Simulation summary

AgBC4N4 [P-43m], Te substituting for Ag, 1 in 4 | MGGAC | net spin moment of the cell 0.988 μB | largest spin moment on one atom 0.493 μB
TaNbMoS5Se [P1] | LDA | density of states within about 0.4 eV of the Fermi level 0.613 states/eV per atom
BaSc2O4 [I41/amd], Lu_Sc defect, 1 in every 8 substituted | HSE06 | substitution energy 0.05 eV
VGa2Al8 (001) [P-1], 13.9 Å thick film | HSE06 | density of states within about 0.2 eV of the Fermi level 0.423 states/eV per atom
MnCoGe [P63/mmc] | HISS | density of states within about 0.4 eV of the Fermi level 0.236 states/eV per atom | spin polarisation near the Fermi level -19.81 % | largest spin moment on one atom 3.900 μB; vs lab value: ordered moment 2.4 μB (hexagonal Ni2In-type, for Mn, NMR)
Ca2CdBi2 (010) [Cmc21], 17.5 Å thick film | r2SCAN | ionization energy 3.22 eV
Al2PAs (110) [I-42d], 5.9 Å thick film | MACE-MPA-0 (machine-learned potential) | surface energy 0.74 J/m2
SrWGaO5 (110) [C2/c], 10.3 Å thick film | rMS-RPBEl | density of states within about 0.2 eV of the Fermi level 0.276 states/eV per atom
La5AgSn2 [I4/mmm], Zn_Ag defect, 1 in every 4 substituted | r²SCAN+rVV10+SOC | substitution energy -0.11 eV
stannite Cu2ZnSiTe4 [I-42m], Na_Cu defect, 1 in every 10 substituted | PBEsol | substitution energy -0.51 eV
SrCa2Zn2 (100) [Cmmm], 6.6 Å thick film | r²SCAN+SOC (remark: doubtful: it includes the strain energy of another functional's geometry) | surface energy 0.64 J/m2
Zr6MoRh [I4/mmm] | r2SCAN | formation energy -0.21 eV/atom